DFT results

[r2SCAN meta-GGA] dhcp Nd (space group P63/mmc): shear modulus = 18 GPa, Young's modulus = 45 GPa [measured: shear modulus 16.6 GPa (dhcp), Young's modulus 41.4 GPa (4-layer polytype, CRC handbook value)]
[r2SCAN meta-GGA] CoFeNbZn (space group F-43m, cubic): bulk modulus = 157 GPa
[HSE06 hybrid DFT] BiKLi₂ (space group Pmmn, orthorhombic): computed least direct gap = 0.77 eV, density = 3.75 g/cm³, energy above competing phases = -12 meV/atom
[r2SCAN meta-GGA] Na2VTeO6 (space group Ima2): net magnetic moment = 0.00 μB per atom
[GGA-PBE] F₆Pb₂Sn (space group P-1, triclinic): net magnetic moment = 0.00 μB per atom
[HSE06 hybrid DFT] LaLuSe₃ (space group Cmcm, orthorhombic): computed least direct gap = 1.66 eV
[r2SCAN meta-GGA] Heusler AlFe₂Ti: bulk modulus = 195 GPa
[GGA-PBE] Se₃Sr₂Tl₂ (space group R-3m, rhombohedral): volume = 33.1 Å³ per atom
[r2SCAN+U+rVV10] Cl₄FeLi (space group P2₁/c, monoclinic): largest altermagnetic splitting = 0.20 eV, mean altermagnetic splitting = 0.034 eV, lead of the best altermagnetic order over the best other = 0.0 meV per magnetic atom
[r2SCAN meta-GGA] Li₂O₅Si₂ (space group C2, monoclinic): volume = 11.8 Å³ per atom [measured: Li2O5Si2 (Ccc2): volume 11.23 Å³/atom (293 K, diffraction)]
[r2SCAN meta-GGA] U2RuC2 (space group I4/mmm): largest atomic moment = 0.90 μB, size of the spin polarisation at Fermi level = 53 %
[r2SCAN meta-GGA] ordered ZnSnAs₀.₅P₁.₅ (space group P3m1, trigonal): formation energy = -0.21 eV per atom
[HSE06 hybrid DFT] IrPS (space group Pca21): computed least direct gap = 3.35 eV
[r2SCAN meta-GGA] CaSnSr (space group F-43m, cubic), temperature: 300, doping: 20: complexity factor with 10²⁰ electrons per cm³ at 300 K = 2.6, ratio of the best axis's peak power factor with electrons at 300 K to the worst axis's at that doping = 1.0, complexity factor with 10²⁰ holes per cm³ at 300 K = 5.2, ratio of the best axis's peak power factor with holes at 300 K to the worst axis's at that doping = 1.0
[r2SCAN meta-GGA] Fe₆H₂InZn (space group Fm-3m, cubic): density = 8.04 g/cm³, energy above competing phases = 61 meV/atom, cohesive energy = 3.60 eV/atom, states at Fermi level = 0.39 per eV per atom
[r2SCAN meta-GGA] Cs₂F₆Hf (space group C2/c, monoclinic): formation energy = -3.68 eV per atom